{"formula": "SrCdF4", "sg": "P4/mmm", "xc": "PBE", "polycrystalline shear modulus in the Voigt-Reuss-Hill approximation [GPa]": 20.84, "isotropic Young's modulus in the Voigt–Reuss–Hill (VRH) scheme [GPa]": 57.43, "elastic stiffness coefficient c11 [GPa]": 117.3, "elastic stiffness coefficient c12 [GPa]": 66.86, "elastic stiffness coefficient c13 [GPa]": 49.10}
{"formula": "cubic HgTe", "sg": "F-43m", "xc": "r2SCAN", "polycrystalline shear modulus in the Voigt-Reuss-Hill approximation [GPa]": 13.82, "isotropic Young's modulus in the Voigt–Reuss–Hill (VRH) scheme [GPa]": 37.18, "elastic stiffness coefficient c11 [GPa]": 50.31, "elastic stiffness coefficient c12 [GPa]": 34.76, "elastic stiffness coefficient c44 [GPa]": 20.31, "Voigt-Reuss-Hill Poisson ratio ν_VRH": 0.345, "expt.": "shear modulus 14.6 GPa (290 K, Hill average from single-crystal stiffnesses), Young's modulus 39.4 GPa (290 K, Hill average from single-crystal stiffnesses), C11 53.86 GPa (single crystal, 290 K, ultrasonic), C12 36.6 GPa (zinc blende, 300 K), C44 20.4 GPa (single crystal, 290 K), Poisson's ratio 0.344 (isotropic average of measured elastic constants)"}
{"formula": "Hf2ZrGe3N8", "sg": "P1", "xc": "MACE-MPA-0 (machine-learned potential)", "polycrystalline shear modulus in the Voigt-Reuss-Hill approximation [GPa]": 49.36, "isotropic Young's modulus in the Voigt–Reuss–Hill (VRH) scheme [GPa]": 129.2, "Voigt-Reuss-Hill Poisson ratio ν_VRH": 0.309, "speed of sound (longitudinal, polycrystalline) [km s⁻¹]": 4.961, "polycrystalline transverse sound velocity [km s⁻¹]": 2.609, "ΘD (elastic) [K]": 372.0}
{"formula": "Mn2FeCo", "sg": "Pmm2", "xc": "PET-OMat-S (machine-learned potential)", "polycrystalline shear modulus in the Voigt-Reuss-Hill approximation [GPa]": 130.9, "isotropic Young's modulus in the Voigt–Reuss–Hill (VRH) scheme [GPa]": 316.1, "Voigt-Reuss-Hill Poisson ratio ν_VRH": 0.207, "speed of sound (longitudinal, polycrystalline) [km s⁻¹]": 6.285, "polycrystalline transverse sound velocity [km s⁻¹]": 3.819, "ΘD (elastic) [K]": 575.7}
{"formula": "ordered Hf0.25Zr0.75S2", "sg": "P-42m", "xc": "SevenNet-0 (machine-learned potential)", "remark": "doubtful: the cell is unstable against strain in DFT", "polycrystalline shear modulus in the Voigt-Reuss-Hill approximation [GPa]": 18.76, "isotropic Young's modulus in the Voigt–Reuss–Hill (VRH) scheme [GPa]": 53.51, "Voigt-Reuss-Hill Poisson ratio ν_VRH": 0.426, "speed of sound (longitudinal, polycrystalline) [km s⁻¹]": 5.537, "polycrystalline transverse sound velocity [km s⁻¹]": 1.987, "ΘD (elastic) [K]": 245.0}
{"formula": "Co2RuSi6", "sg": "P-3m1", "xc": "MACE-MPA-0 (machine-learned potential)", "polycrystalline shear modulus in the Voigt-Reuss-Hill approximation [GPa]": 34.55, "isotropic Young's modulus in the Voigt–Reuss–Hill (VRH) scheme [GPa]": 97.19, "elastic stiffness coefficient c11 [GPa]": 229.8, "elastic stiffness coefficient c12 [GPa]": 141.2, "elastic stiffness coefficient c13 [GPa]": 142.9, "elastic stiffness coefficient c33 [GPa]": 246.8}
{"formula": "simple cubic Bi", "sg": "Pm-3m", "xc": "PET-OMat-S (machine-learned potential)", "polycrystalline shear modulus in the Voigt-Reuss-Hill approximation [GPa]": 18.05, "isotropic Young's modulus in the Voigt–Reuss–Hill (VRH) scheme [GPa]": 47.68, "elastic stiffness coefficient c11 [GPa]": 96.80, "elastic stiffness coefficient c12 [GPa]": 18.22, "elastic stiffness coefficient c44 [GPa]": 10.07, "Voigt-Reuss-Hill Poisson ratio ν_VRH": 0.321, "expt.": "Bi (R-3m): shear modulus 12 GPa (static); Bi (rhombohedral, R-3m): Young's modulus 32 GPa; Bi (α-As type, R-3m): Poisson's ratio 0.33"}
{"formula": "BiSbSeTe2", "sg": "Cm", "xc": "PET-OMat-S+D3(BJ) (machine-learned potential)", "polycrystalline shear modulus in the Voigt-Reuss-Hill approximation [GPa]": 19.64, "isotropic Young's modulus in the Voigt–Reuss–Hill (VRH) scheme [GPa]": 50.01, "Voigt-Reuss-Hill Poisson ratio ν_VRH": 0.273, "speed of sound (longitudinal, polycrystalline) [km s⁻¹]": 2.976, "polycrystalline transverse sound velocity [km s⁻¹]": 1.662, "ΘD (elastic) [K]": 175.2}
{"formula": "beta-Sn3N4", "sg": "P63/m", "xc": "PBE", "remark": "doubtful", "polycrystalline shear modulus in the Voigt-Reuss-Hill approximation [GPa]": 34.46, "isotropic Young's modulus in the Voigt–Reuss–Hill (VRH) scheme [GPa]": 93.28, "elastic stiffness coefficient c11 [GPa]": 140.6, "elastic stiffness coefficient c12 [GPa]": 95.38, "elastic stiffness coefficient c13 [GPa]": 62.75, "elastic stiffness coefficient c33 [GPa]": 240.7, "expt.": "Sn3N4 (γ, spinel, Fd-3m): shear modulus 64 GPa (nanoindentation)"}
{"formula": "cubic TaN", "xc": "PET-OMat-S (machine-learned potential)", "polycrystalline shear modulus in the Voigt-Reuss-Hill approximation [GPa]": 73.57, "isotropic Young's modulus in the Voigt–Reuss–Hill (VRH) scheme [GPa]": 203.9, "elastic stiffness coefficient c11 [GPa]": 599.5, "elastic stiffness coefficient c12 [GPa]": 145.6, "elastic stiffness coefficient c44 [GPa]": 26.24, "Voigt-Reuss-Hill Poisson ratio ν_VRH": 0.386, "expt.": "TaN (hcp): Young's modulus 575.6 GPa"}
{"formula": "HfWC", "sg": "Pnma", "xc": "MACE-MPA-0 (machine-learned potential)", "polycrystalline shear modulus in the Voigt-Reuss-Hill approximation [GPa]": 74.55, "isotropic Young's modulus in the Voigt–Reuss–Hill (VRH) scheme [GPa]": 201.0}
{"formula": "ordered GaP0.5As0.5", "sg": "Pmn2_1", "case": "on the lattice of In2PAs", "xc": "GFN1-xTB (tight binding)", "polycrystalline shear modulus in the Voigt-Reuss-Hill approximation [GPa]": 25.20, "isotropic Young's modulus in the Voigt–Reuss–Hill (VRH) scheme [GPa]": 57.99, "Voigt-Reuss-Hill Poisson ratio ν_VRH": 0.151, "speed of sound (longitudinal, polycrystalline) [km s⁻¹]": 4.049, "polycrystalline transverse sound velocity [km s⁻¹]": 2.597, "ΘD (elastic) [K]": 282.2}
{"formula": "body-centered tetragonal ZnO", "xc": "rigid-ion Morse (force field)", "polycrystalline shear modulus in the Voigt-Reuss-Hill approximation [GPa]": 29.06, "isotropic Young's modulus in the Voigt–Reuss–Hill (VRH) scheme [GPa]": 81.44, "elastic stiffness coefficient c11 [GPa]": 141.8, "elastic stiffness coefficient c12 [GPa]": 121.4, "elastic stiffness coefficient c13 [GPa]": 132.7, "elastic stiffness coefficient c33 [GPa]": 236.0, "expt.": "ZnO (P63mc): shear modulus 45.5 GPa (298 K, isotropic average from single-crystal elastic constants), Young's modulus 123.5 GPa (bulk reference value, conventional grain size)"}
{"formula": "InB5AsSb5", "sg": "Cm", "xc": "PET-OMAD-S (machine-learned potential)", "polycrystalline shear modulus in the Voigt-Reuss-Hill approximation [GPa]": 52.73, "isotropic Young's modulus in the Voigt–Reuss–Hill (VRH) scheme [GPa]": 131.9, "Voigt-Reuss-Hill Poisson ratio ν_VRH": 0.251, "HV (empirical estimate) [GPa]": 7.963, "speed of sound (longitudinal, polycrystalline) [km s⁻¹]": 5.080, "polycrystalline transverse sound velocity [km s⁻¹]": 2.930}
{"formula": "zinc-blende Si0.5Ge0.5", "sg": "F-43m", "xc": "MACE-MPA-0 (machine-learned potential)", "polycrystalline shear modulus in the Voigt-Reuss-Hill approximation [GPa]": 42.90, "isotropic Young's modulus in the Voigt–Reuss–Hill (VRH) scheme [GPa]": 108.2, "E − E(Pmna) [meV per atom]": 23.91}
{"formula": "vacancy-ordered double perovskite Rb2ZrCl6", "sg": "Fm-3m", "xc": "BLYP", "polycrystalline shear modulus in the Voigt-Reuss-Hill approximation [GPa]": 5.29, "isotropic Young's modulus in the Voigt–Reuss–Hill (VRH) scheme [GPa]": 13.66, "elastic stiffness coefficient c11 [GPa]": 17.08, "elastic stiffness coefficient c12 [GPa]": 7.82, "elastic stiffness coefficient c44 [GPa]": 5.78}
{"formula": "ordered Cd0.5Zn0.5S", "sg": "P3m1", "xc": "PBEsol", "polycrystalline shear modulus in the Voigt-Reuss-Hill approximation [GPa]": 23.18, "isotropic Young's modulus in the Voigt–Reuss–Hill (VRH) scheme [GPa]": 62.38, "elastic stiffness coefficient c11 [GPa]": 95.45, "elastic stiffness coefficient c12 [GPa]": 52.04, "elastic stiffness coefficient c13 [GPa]": 46.75}
{"formula": "Pt2CuIn", "sg": "P4/mmm", "xc": "MACE-MPA-0 (machine-learned potential)", "polycrystalline shear modulus in the Voigt-Reuss-Hill approximation [GPa]": 59.01, "isotropic Young's modulus in the Voigt–Reuss–Hill (VRH) scheme [GPa]": 157.8, "elastic stiffness coefficient c11 [GPa]": 231.4, "elastic stiffness coefficient c12 [GPa]": 130.3, "elastic stiffness coefficient c13 [GPa]": 135.6, "elastic stiffness coefficient c33 [GPa]": 196.2}
{"formula": "SnSi3", "sg": "P-4m2", "xc": "SevenNet-l3i5 (machine-learned potential)", "polycrystalline shear modulus in the Voigt-Reuss-Hill approximation [GPa]": 33.19, "isotropic Young's modulus in the Voigt–Reuss–Hill (VRH) scheme [GPa]": 84.43, "elastic stiffness coefficient c11 [GPa]": 113.0, "elastic stiffness coefficient c12 [GPa]": 34.58, "elastic stiffness coefficient c13 [GPa]": 42.59, "elastic stiffness coefficient c33 [GPa]": 90.80}
{"formula": "TiNi3", "sg": "Pm-3m", "case": "on the lattice of TiPt3", "xc": "PET-OMat-S (machine-learned potential)", "polycrystalline shear modulus in the Voigt-Reuss-Hill approximation [GPa]": 37.82, "isotropic Young's modulus in the Voigt–Reuss–Hill (VRH) scheme [GPa]": 87.19, "elastic stiffness coefficient c11 [GPa]": 85.41, "elastic stiffness coefficient c12 [GPa]": 20.05, "elastic stiffness coefficient c44 [GPa]": 41.70, "Voigt-Reuss-Hill Poisson ratio ν_VRH": 0.153}
{"formula": "Cr4AlSnC2", "sg": "P-6m2", "xc": "PET-OMat-S (machine-learned potential)", "polycrystalline shear modulus in the Voigt-Reuss-Hill approximation [GPa]": 67.85, "isotropic Young's modulus in the Voigt–Reuss–Hill (VRH) scheme [GPa]": 175.7, "elastic stiffness coefficient c11 [GPa]": 247.4, "elastic stiffness coefficient c12 [GPa]": 77.41, "elastic stiffness coefficient c13 [GPa]": 94.96, "elastic stiffness coefficient c33 [GPa]": 253.8}
{"formula": "V", "sg": "Im-3m", "xc": "MEAM (force field)", "polycrystalline shear modulus in the Voigt-Reuss-Hill approximation [GPa]": 52.25, "isotropic Young's modulus in the Voigt–Reuss–Hill (VRH) scheme [GPa]": 141.3, "elastic stiffness coefficient c11 [GPa]": 233.0, "elastic stiffness coefficient c12 [GPa]": 121.8, "elastic stiffness coefficient c44 [GPa]": 50.11, "Voigt-Reuss-Hill Poisson ratio ν_VRH": 0.352, "expt.": "shear modulus 46.7 GPa (A2), Young's modulus 130 GPa (bcc), C11 228.7 GPa (cubic, single crystal, 300 K), C12 119.36 GPa (bcc), C44 42.5 GPa (single crystal, 293 K, ultrasonic), Poisson's ratio 0.365 (isotropic mean value)"}
{"formula": "ordered GeS0.5Se0.5", "sg": "P4/mmm", "xc": "rev-vdW-DF2", "polycrystalline shear modulus in the Voigt-Reuss-Hill approximation [GPa]": 48.01, "isotropic Young's modulus in the Voigt–Reuss–Hill (VRH) scheme [GPa]": 114.7, "E − E(Amm2) [meV per atom]": -3.28, "Voigt-Reuss-Hill Poisson ratio ν_VRH": 0.195, "speed of sound (longitudinal, polycrystalline) [km s⁻¹]": 5.024, "polycrystalline transverse sound velocity [km s⁻¹]": 3.093}
{"formula": "HfSi5N8", "sg": "I-4", "xc": "GFN1-xTB (tight binding)", "polycrystalline shear modulus in the Voigt-Reuss-Hill approximation [GPa]": 66.26, "isotropic Young's modulus in the Voigt–Reuss–Hill (VRH) scheme [GPa]": 178.0, "elastic stiffness coefficient c11 [GPa]": 252.6, "elastic stiffness coefficient c12 [GPa]": 170.4, "elastic stiffness coefficient c13 [GPa]": 152.8}
{"formula": "HfHgGa", "sg": "P-6m2", "xc": "PET-OMAD-S (machine-learned potential)", "polycrystalline shear modulus in the Voigt-Reuss-Hill approximation [GPa]": 40.92, "isotropic Young's modulus in the Voigt–Reuss–Hill (VRH) scheme [GPa]": 109.9, "elastic stiffness coefficient c11 [GPa]": 162.8, "elastic stiffness coefficient c12 [GPa]": 112.0, "elastic stiffness coefficient c13 [GPa]": 83.62, "elastic stiffness coefficient c33 [GPa]": 164.7}
{"formula": "PbCdSSe", "sg": "P4/mmm", "xc": "PET-OMat-S (machine-learned potential)", "polycrystalline shear modulus in the Voigt-Reuss-Hill approximation [GPa]": 26.32, "isotropic Young's modulus in the Voigt–Reuss–Hill (VRH) scheme [GPa]": 67.65, "elastic stiffness coefficient c11 [GPa]": 80.85, "elastic stiffness coefficient c12 [GPa]": 47.96, "elastic stiffness coefficient c13 [GPa]": 22.96, "elastic stiffness coefficient c33 [GPa]": 123.9}
{"formula": "SrEu3O4", "sg": "Pm-3m", "xc": "MACE-MPA-0 (machine-learned potential)", "polycrystalline shear modulus in the Voigt-Reuss-Hill approximation [GPa]": 59.64, "isotropic Young's modulus in the Voigt–Reuss–Hill (VRH) scheme [GPa]": 146.0, "elastic stiffness coefficient c11 [GPa]": 170.2, "elastic stiffness coefficient c12 [GPa]": 46.92, "elastic stiffness coefficient c44 [GPa]": 58.36, "Voigt-Reuss-Hill Poisson ratio ν_VRH": 0.224}
{"formula": "La2TiMoN4", "sg": "P-6m2", "xc": "PET-MAD-S 1.6 (machine-learned potential)", "polycrystalline shear modulus in the Voigt-Reuss-Hill approximation [GPa]": 107.3, "isotropic Young's modulus in the Voigt–Reuss–Hill (VRH) scheme [GPa]": 270.5, "elastic stiffness coefficient c11 [GPa]": 309.4, "elastic stiffness coefficient c12 [GPa]": 94.75, "elastic stiffness coefficient c13 [GPa]": 118.5, "elastic stiffness coefficient c33 [GPa]": 439.4}
{"formula": "YGa2AlN4", "sg": "P-42m", "xc": "PBEsol", "polycrystalline shear modulus in the Voigt-Reuss-Hill approximation [GPa]": 56.40, "isotropic Young's modulus in the Voigt–Reuss–Hill (VRH) scheme [GPa]": 151.7, "elastic stiffness coefficient c11 [GPa]": 217.2, "elastic stiffness coefficient c12 [GPa]": 140.6, "elastic stiffness coefficient c13 [GPa]": 136.6}
{"formula": "Si", "sg": "C2/m", "xc": "LDA", "polycrystalline shear modulus in the Voigt-Reuss-Hill approximation [GPa]": 56.39, "isotropic Young's modulus in the Voigt–Reuss–Hill (VRH) scheme [GPa]": 139.4, "Voigt-Reuss-Hill Poisson ratio ν_VRH": 0.236, "HV (empirical estimate) [GPa]": 8.515, "speed of sound (longitudinal, polycrystalline) [km s⁻¹]": 8.434, "expt.": "Si (Fd-3m): shear modulus 66.6 GPa (isotropic aggregate from single-crystal elastic data), Young's modulus 160 GPa (298 K), Poisson's ratio 0.279, longitudinal speed of sound 9101 m/s; Si (cubic, Fd-3m): Knoop hardness 1150 kgf/mm², or 11.28 GPa (298 K)"}
{"formula": "W5Nb", "sg": "Cmmm", "xc": "PET-OMat-S (machine-learned potential)", "polycrystalline shear modulus in the Voigt-Reuss-Hill approximation [GPa]": 117.7, "isotropic Young's modulus in the Voigt–Reuss–Hill (VRH) scheme [GPa]": 308.5, "Voigt-Reuss-Hill Poisson ratio ν_VRH": 0.311, "speed of sound (longitudinal, polycrystalline) [km s⁻¹]": 5.021, "polycrystalline transverse sound velocity [km s⁻¹]": 2.630, "ΘD (elastic) [K]": 344.3}
{"formula": "PtAu", "sg": "R-3m", "xc": "PET-OMAD-S (machine-learned potential)", "polycrystalline shear modulus in the Voigt-Reuss-Hill approximation [GPa]": 38.55, "isotropic Young's modulus in the Voigt–Reuss–Hill (VRH) scheme [GPa]": 109.2, "elastic stiffness coefficient c11 [GPa]": 321.4, "elastic stiffness coefficient c12 [GPa]": 189.2, "elastic stiffness coefficient c13 [GPa]": 173.6, "elastic stiffness coefficient c33 [GPa]": 263.6}